Computed values

1. Fr2TiF6 (P-3m1): r2SCAN+U mean Bader basin volume V$_{Bader}$ of Fr 37.6 Å^3, mean Bader basin volume V$_{Bader}$ of Ti 6.5 Å^3, mean Bader basin volume V$_{Bader}$ of F 15.8 Å^3
2. orthorhombic Sc$_{2}$Mo$_{3}$Ge$_{4}$ (Pnma): r2SCAN rigidity modulus 92.4 GPa, tensile modulus 233 GPa, Poisson's coefficient ν 0.26, mass per unit volume 7.49 g/cm³, bulk modulus B 162 GPa, Ranganathan–Ostoja-Starzewski anisotropy index 0.06
3. TiTaCo (Fmmm): r2SCAN interband contribution to ε$_{2}$ at 0.5 eV 121, interband contribution to ε$_{2}$ at 0.75 eV 71, interband contribution to ε$_{2}$ at 1 eV 46, interband contribution to ε$_{2}$ at 1.25 eV 39, interband contribution to ε$_{2}$ at 1.5 eV 36, interband contribution to ε$_{2}$ at 2 eV 28
4. orthorhombic Ba$_{3}$Hg$_{10}$In (Immm): r2SCAN principal EFG component V$_{zz}$ at the In site -9.86 ×10²¹ V/m², η$_{Q}$(In) 0.07, abs(C$_{Q}$) for In 184 MHz, highest nuclear quadrupole resonance frequency of indium 30.7 MHz
5. tetragonal BaZnSe$_{2}$ (P4$_{2}$/m): r2SCAN+rVV10 B/G 2.06, longitudinal wave velocity 3.23 km/s, transverse sound velocity 1.76 km/s, mean sound speed 1.96 km/s, Debye characteristic temperature 179 K, minimum lattice thermal conductivity 0.35 W/(m K)
6. hexagonal MgInGa (P$\bar{6}$2m): r2SCAN unscreened Drude ħω_p 5.95 eV, minimum unscreened plasma energy over polarizations 4.92 eV, lowest-energy plasmon 12.22 eV, −ε′/ε″ (633 nm) 1.1, percentage of solar radiation absorbed by an opaque slab 19 %, VLT (10 nm film) 11 %
7. CsCl-type HoRh: r2SCAN Ho 5d orbital occupancy per atom 2.0, holmium 5d band centre (filled states only, Fermi level at zero) -2.70 eV, Rh 4d orbital occupancy per atom 8.4, rhodium 4d band centre (filled states only, Fermi level at zero) -2.59 eV
8. orthorhombic Y$_{4}$GaSiN (Cmcm): r2SCAN Si 3p orbital occupancy per atom 3.3, silicon 3p band centre (filled states only, Fermi level at zero) -2.13 eV, N 2p orbital occupancy per atom 4.1, nitrogen 2p band centre (filled states only, Fermi level at zero) -3.93 eV
9. orthorhombic Ca$_{2}$Zn$_{5}$Ga (Cmcm): r2SCAN mean Bader basin volume V$_{Bader}$ of Ca 14.3 Å^3, mean Bader basin volume V$_{Bader}$ of Zn 19.7 Å^3, mean Bader basin volume V$_{Bader}$ of Ga 28.6 Å^3
10. orthorhombic Cl1 Fr5 I4 (#71): r2SCAN+rVV10 calculated bandgap energy 3.97 eV
11. tetragonal Mg$_{2}$Au$_{2}$Sn (P4/mbm): r2SCAN maximum ρλ over the transport axes 13.1 ×10⁻¹⁶ Ω m²
12. tetragonal SrNiPdGa$_{2}$ (I$\bar{4}$m2): r2SCAN Fermi-level density of states 0.60 per eV per atom
13. orthorhombic Rh$_{5}$Ir (Amm2): r2SCAN mean Bader basin volume V$_{Bader}$ of Rh 13.6 Å^3, mean Bader basin volume V$_{Bader}$ of Ir 15.1 Å^3
14. orthorhombic La$_{2}$NbO$_{5}$ (Pnma): r2SCAN nearest-neighbour Nb–O distance 1.91 Å, nearest-neighbour La–O distance 2.37 Å
15. trigonal Ca$_{4}$Ag$_{3}$Au$_{2}$ (P$\bar{3}$m1): r2SCAN free-carrier plasma frequency 4.19 eV, RMS Fermi velocity 6.09 ×10⁵ m/s, ρ·λ 18.1 ×10⁻¹⁶ Ω m², minimum plasma frequency 3.72 eV, largest intraband plasma frequency 4.40 eV, best-axis ρλ 16.8 ×10⁻¹⁶ Ω m²
16. monoclinic Hf$_{2}$TiNiPd$_{3}$As$_{4}$ (Pm): r2SCAN free-carrier plasma frequency 1.02 eV, RMS Fermi velocity 2.30 ×10⁵ m/s, ρ·λ 123 ×10⁻¹⁶ Ω m², minimum plasma frequency 0.73 eV, largest intraband plasma frequency 1.18 eV, best-axis ρλ 94.0 ×10⁻¹⁶ Ω m²
17. cubic Ca$_{6}$Si$_{2}$ON (Fm$\bar{3}$m): r2SCAN mean Bader basin volume V$_{Bader}$ of Ca 14.2 Å^3, mean Bader basin volume V$_{Bader}$ of Si 46.7 Å^3, mean Bader basin volume V$_{Bader}$ of O 15.8 Å^3, mean Bader basin volume V$_{Bader}$ of N 18.1 Å^3
18. tetragonal SrAgAu$_{2}$In (I$\bar{4}$m2): r2SCAN DOS at the Fermi level (SOC included) 0.32 per eV per atom
19. hexagonal Ca$_{3}$Mn(SO$_{4}$)$_{2}$(OH)$_{6}$·3H$_{2}$O (P6$_{3}$/mmc): r2SCAN+U maximum sphere-projected spin moment 2.68 μ_B, splitting between spin-up and spin-down bands averaged over the top 1 eV of filled states 0.002 eV, mean spin-splitting energy over the first 1 eV of the unoccupied bands 0.00 eV, energy of the lowest competing magnetic order relative to the lowest altermagnetic order 0.0 meV per magnetic atom
20. orthorhombic LaFe$_{2}$C$_{2}$ (Fddd): r2SCAN net spin moment 0.00 μB per atom
21. rhombohedral Fe$_{2}$Co$_{2}$Ge (R$\bar{3}$m): r2SCAN net spin moment 1.72 μB per atom
22. hexagonal LaRhBi (P$\bar{6}$2m): r2SCAN Fermi-level density of states 0.44 per eV per atom
23. Zr3IrCu2 (Cmmm): r2SCAN hyperbolic spectral bandwidth Δ(ħω) 0.00 eV, average imaginary part of the interband relative permittivity (800–2500 nm) 46
24. tetragonal LiTlZnS$_{2}$ (I$\bar{4}$m2): HSE06 calculated bandgap energy 2.57 eV
25. Ce2CdZnAs2O2 (P-4m2): r2SCAN conduction-band effective mass parallel to the ab plane 0.40 m_0, m$_{e}$* along c 2.0 m_0
26. Sr2Bi2Ti2OF2 (I4/mmm): r2SCAN (remark: metallic, and in good metals electrons carry most of the heat) B/G 1.71, longitudinal wave velocity 4.24 km/s, transverse sound velocity 2.43 km/s, mean sound speed 2.70 km/s, Debye characteristic temperature 294 K, minimum lattice thermal conductivity 0.68 W/(m K)
27. tetragonal BaRhBN (P4/nmm): r2SCAN abs(C$_{Q}$) for N 0.987 MHz, highest nuclear quadrupole resonance frequency of nitrogen 0.741 MHz
28. tetragonal HfTaIr$_{2}$ (P4/mmm): r2SCAN cell volume per atom 16.5 Å^3/atom
29. orthorhombic Rb$_{2}$TiBr$_{5}$ (Pmmm): r2SCAN+U+rVV10 net spin moment 0.00 μB per atom
30. FeVO4 (P-1): r2SCAN+U+rVV10 cell volume per atom 11.7 Å^3/atom; vs measured: FeVO4 (Cmcm): volume 11.86 Å³/atom (diffraction)
31. VTeS2 (P2/m): r2SCAN+rVV10 principal EFG component V$_{zz}$ at the Te site -52.6 ×10²¹ V/m², η$_{Q}$(Te) 0.32
32. tetragonal NiRhPd (I4mm): r2SCAN unscreened Drude ħω_p 6.54 eV, minimum unscreened plasma energy over polarizations 5.63 eV, lowest-energy plasmon 8.21 eV, −ε′/ε″ (633 nm) 0.81, percentage of solar radiation absorbed by an opaque slab 24 %, VLT (10 nm film) 17 %